First-principles data

With DFT (PBE), we obtain for monoclinic ordered In₀.₂₅Ga₀.₇₅N (space group No. 6) (uniaxially strained by -2% along [010]) a me* of 0.11 mₑ.

With r2SCAN meta-GGA, we obtain for tetragonal ordered Hf₀.₅Ti₀.₅O₂ (space group No. 115) (remark: doubtful) a me* of 1.19 mₑ.

Calculations on MgZnO2 (space group P-3m1) (+2.4% uniaxial strain along [11-20], other dimensions held) with DFT (PBEsol) yield a me* of 0.29 mₑ.

Calculations on ZnTeO4 (space group P2/c) with DFT (PBE) yield a me* of 0.21 mₑ.

Calculations on rhombohedral AlGaMgO₄ (space group No. 160) (biaxially strained by +1.2% in the (112̄0) plane) with DFT (PBEsol) yield a me* of 0.30 mₑ.

Calculations on orthorhombic Cs₂Pb₂Cl₃Br₃ (space group No. 47) (uniaxially strained by +2.4% along [010]) with DFT (PBE) yield a me* of 0.22 mₑ.

With DFT (PBEsol), we obtain for orthorhombic Ba₂SrTi₃O₉ (space group No. 65) (biaxially strained by +1% in the (001) plane) a me* of 0.57 mₑ.

With DFT (PBEsol), we obtain for orthorhombic In₂Al₂AsSb₃ (space group No. 25) a me* of 0.04 mₑ.

Calculations on KLaTi2O6 (space group Pmm2) with DFT (PBEsol) (remark: doubtful) yield a me* of 0.60 mₑ.

With DFT (PBE), we obtain for rhombohedral LaLuAl₂O₆ (space group No. 155) ((0001)-plane biaxial strain: +2.4%, cell clamped out of plane) a me* of 2.58 mₑ.

With revPBE+D3(BJ), we obtain for orthorhombic K₄NaAgCl₆ (space group No. 65) (shear strain of +2.25% between the [010] and [001] directions) a me* of 0.54 mₑ.

With r²SCAN+rVV10, we obtain for monoclinic YAlO₃ (space group No. 12) a me* of 3.04 mₑ.

Experimentally, Ga2O3 (alpha (corundum, rhombohedral), R-3c) has an electron mass of 0.297 m_e (film, in the basal plane, infrared ellipsometry). With DFT-LDA, we obtain for α-Ga₂O₃ a me* of 0.23 mₑ.

With SCAN, we obtain for orthorhombic ordered Sn₀.₅Si₀.₅O₂ (space group No. 51) (with the lattice vectors of GeSiO₄) a me* of 0.62 mₑ.

Calculations on ScAl3O6 (space group R3) with r2SCAN meta-GGA yield a me* of 0.92 mₑ.

With DFT (PBE), we obtain for rhombohedral Sc₂InB₂N₅ (space group No. 166) a me* of 0.36 mₑ.